Computed values

Compound & Symmetry & Case & Method & Remark & Result & measured \\
\hline
Bi4V2O11 & P-1, #2 & neutral vanadium antisite on the Bi site (site 2 of 2), 34-atom cell & HSE06 & doubtful: two programs disagree under PBEsol & maximum local spin moment 1.630 μ_B & - \\
(10-10) Zr2Ge surface & P-62m, #189 & 12.8 Å film & LDA & - & work function Φ 3.91 eV & - \\
PtZn & Pmmn, #59 & - & PBEsol & - & cell volume per atom 14.3 Å3/atom & PtZn (P4/mmm): volume = 14.40 Å³/atom (diffraction) \\
Ba2Ag4Zn3Ga & C222 & Li substituting for Ag (site 1 of 3), 1 in 12 & PBEsol & - & electronic DOS in a window of about ±0.4 eV centered on the Fermi energy 0.531 states/eV per atom & - \\
HfPd3Te7Se & P3m1, #156 & substitutional Pb impurity at the Pd site (Pb_Pd) (site 3 of 3), 1 in 9 & rVV10 & - & energy of substitution 0.83 eV & - \\
In3SnBi & P21/m & - & PBEsol & - & E_f 0.00 eV per atom & - \\
(10-10) Sc3RhNi2Sn3 surface & P-62m, #189 & 6.3 Å film & PBEsol & - & work function Φ 3.82 eV & - \\
1T'-TaTe2 & C2/m & Hf substituting for Ta (site 1 of 2), 1 in 9 & r2SCAN+D3(BJ) & - & electronic DOS in a window of about ±0.4 eV centered on the Fermi energy 0.394 states/eV per atom & - \\
(1 0 0) RbK2OsO4 surface & I-4m2, #119 & 6.3 Å film & WC & - & electron affinity χ 2.63 eV & - \\
MnIr3Al2 & P4/mmm & - & r²SCAN & - & electronic DOS in a window of about ±0.4 eV centered on the Fermi energy 0.301 states/eV per atom; maximum local spin moment 3.919 μ_B & - \\
D03 Mg3Pr & - & - & PBEsol & - & cell volume per atom 24.8 Å3/atom & volume = 25.48 Å³/atom (diffraction) \\
Ru3Cu8 & C2/m & Ag substituting for Ru (next to 11 Cu and 1 Ru), 1 in 9 & HSE06 & - & electronic DOS in a window of about ±0.4 eV centered on the Fermi energy 0.566 states/eV per atom & - \\
Ba2LaRuO6 & R-3, #148 & substitutional Lu impurity at the Ba site (Lu_Ba), 1 in 6 & r²SCAN & not the ground state & lattice constant a 6.038 Å; cell length c 14.55 Å; mean dopant–neighbour distance over the 9 closest atoms 2.635 Å; relative variation of the volume per atom -2.405 % & - \\
MgAgF4 & P21/c & - & PBEsol & - & lowest optical phonon frequency at Γ (imaginary shown as negative) 37.42 1/cm & - \\
(1 1 0) LaNb2O6 surface & C2/m, #12 & 14.7 Å film & HSE06 & - & electron affinity χ 2.59 eV & - \\
KIrS2 & R3m & (11-20) surface, 12.9 Å film & HSE06 & - & ionization potential (IP) 3.88 eV & - \\
HfTiV2Se8 & C2/m, #12 & - & HSE06+D3(BJ) & - & maximum local spin moment 1.627 μ_B & - \\
La2ScAlO6 & R3, #146 & neutral native O interstitial (O_i), 30-atom cell & PBE0 & - & calculated largest energy gap near the Fermi level 6.294 eV; calculated energy separation between the highest filled and lowest empty states 6.294 eV & - \\
Na6CoSe4 & P63mc, #186 & neutral vacant Na site (Vac_Na) (16-fold site), 44-atom cell & AM05 & - & total magnetic moment per cell 13 μ_B; maximum local spin moment 2.348 μ_B & - \\
B2 TiCo & - & - & PBEsol & - & electronic DOS in a window of about ±0.4 eV centered on the Fermi energy 1.130 states/eV per atom; spin polarization near EF 13.30 %; maximum local spin moment 0.785 μ_B & - \\
(1 0 0) Hf2ZrCN2 surface & Immm, #71 & 9.7 Å film & PET-OMat-S (machine-learned potential) & - & surface energy σ 2.65 J/m² & - \\
ScRh3B4 & P63/m, #176 & neutral vacant B site (Vac_B) (8-fold site), 32-atom cell & mBEEF & - & electronic DOS in a window of about ±0.4 eV centered on the Fermi energy 0.267 states/eV per atom & - \\
Rh8Pt & - & film with its surfaces parallel to the (110) planes, about 11 Å thick ({100} on the underlying cubic axes) & HSE06 & - & electronic DOS in a window of about ±0.2 eV centered on the Fermi energy 0.925 states/eV per atom & - \\
CaIrFeGe2 & I-4m2 & Ba substituting for Ca, 1 in 5 & HSE06 & - & energy of substitution 0.86 eV & - \\